Computed values

revTPSS run on Cd₂SiO₄ (Fddd) finished: a-axis lattice constant = 6.014 Å, cell parameter along the b axis = 9.840 Å, c lattice constant = 11.932 Å [experiment: a = 6.011 Å (single crystal, single-crystal X-ray diffraction, on the paper's own axes)]
AM05 run on melilite-type Sr₂CdGe₂OS₆ finished: a-axis lattice constant = 9.643 Å, c lattice constant = 6.195 Å [experiment: a = 9.608 Å (single crystal, 296 K, single-crystal X-ray diffraction)]
PBE+D3 run on A15 Nb₃Pb (Pm3̄n) finished: cell volume per atom = 18.7 Å³/atom [experiment: volume 18.96 Å³/atom (diffraction)]
LDA run on monoclinic K₃YF₆ (remark: the highest of several in any direction) finished: LO phonon frequency at Γ = 488 cm^-1
r2SCANh run on ThOSe (P4/nmm) finished: ΔEf = -3.28 eV/atom
HSEsol run on Bi4O3(BO3)2 (P21/c) finished: ΔEf = -1.68 eV/atom
LAK run on SbSBr (Pnma) finished: ΔEf = -0.48 eV/atom
PBE+D3 run on Cs2SnP2Se6 (P21/c) finished: a-axis lattice constant = 10.182 Å, cell parameter along the b axis = 13.086 Å, c lattice constant = 10.770 Å, beta = 94.35 degrees
r²SCAN run on B6O (R-3m) finished: Young's modulus (isotropic average) = 503 GPa, isotropic Poisson's ratio = 0.144, elastic stiffness coefficient c11 = 613 GPa, elastic stiffness coefficient c12 = 123 GPa, elastic stiffness coefficient c13 = 47.3 GPa [experiment: Young's modulus 470 GPa (ceramic, 298 K, with <1% boron, extrapolated to zero porosity)]
revTPSS run on rock-salt CdO (remark: the same as without the splitting, since it is a metal in revTPSS) finished: highest Γ-point phonon frequency including LO-TO splitting = 268 cm^-1 [experiment: zone-centre LO phonon 527 cm⁻¹ (cubic)]
r2SCAN+D3 run on cassiterite (SnO₂) finished: cell volume per atom = 12.0 Å³/atom [experiment: volume 11.97 Å³/atom (diffraction)]
LAK run on YB₆ (Pm3̄m) finished: incompressibility = 179 GPa [experiment: bulk modulus 165.9 GPa (cubic CaB6-type, 300 K, synchrotron X-ray diffraction in diamond anvil cell)]